orthorhombic Pb3S2Se in Cmcm
functional: r2SCAN0
calculated direct band gap: 2.543 eV

tetragonal CoIr4 in I4/m
functional: r2SCAN
DOS near EF (about ±0.4 eV): 0.900 states/eV per atom
spin polarization ratio near the Fermi energy: -12.61 %
largest local spin magnetic moment μ_spin: 1.988 μ_B

monoclinic TiPbO3 in P21/m, -3% (100) biaxial strain
functional: DD-PBE0+SOC
calculated band gap Eg: 4.13 eV

BeZn2CdSe4 in P-42m
functional: r2SCAN
static dielectric constant κ: 9.4

tetragonal BeLiP in P4/nmm
functional: PET-OMAD-S (machine-learned potential)
volume: 12.8 A^3/atom
measured: volume 13.15 Å³/atom (diffraction)

orthorhombic ordered CsBr0.75I0.25 in Cmmm
functional: r2SCAN
ρ: 3.623 g/cc
mean nearest-neighbor separation: 3.677 Å
lattice parameter a: 10.52 Å
unit-cell parameter b: 14.88 Å
c lattice constant: 5.258 Å
average distance between Cs and its 6 nearest neighbours: 3.721 Å

trigonal LuLa3S6 in P3m1
functional: PET-OMAD-S+D3(BJ) (machine-learned potential)
remark: doubtful: it relaxed to a cell whose proportions differ from the given one's by over 8%
formation energy from the elements: -2.02 eV per atom

monoclinic In2BiSbTe6 in Pm, +3% biaxial strain in (001), no Poisson relaxation
functional: rVV10
remark: without LO-TO splitting
top zone-centre optical mode: 134 cm-1

monoclinic GeHfO4 in P21/c
functional: r2SCAN
conduction-band effective mass: 0.45 mₑ

hexagonal MoN2 in P63/mmc, uniaxial strain ε = +2.4% along [11-20]
functional: PET-OMAD-S (machine-learned potential)
total energy per atom referenced to zero strain: 6.208 meV atom⁻¹
uniaxial stress (+ tensile, − compressive): 8.694 GPa

hexagonal PdNbGe in P63mc
functional: PBEsol
lowest q = 0 optical phonon frequency ν_opt (minus sign if imaginary): 86.57 cm-1

M-type TaLuO4 in C2/c, -1.5% [001] uniaxial strain, lateral dimensions fixed
functional: r2SCAN
static dielectric constant κ: 18.5
measured: unstrained TaLuO4 (M'-type fergusonite, P2/a, P2/c): static permittivity 16.2 (ceramic, 300 K, infrared reflectivity fit)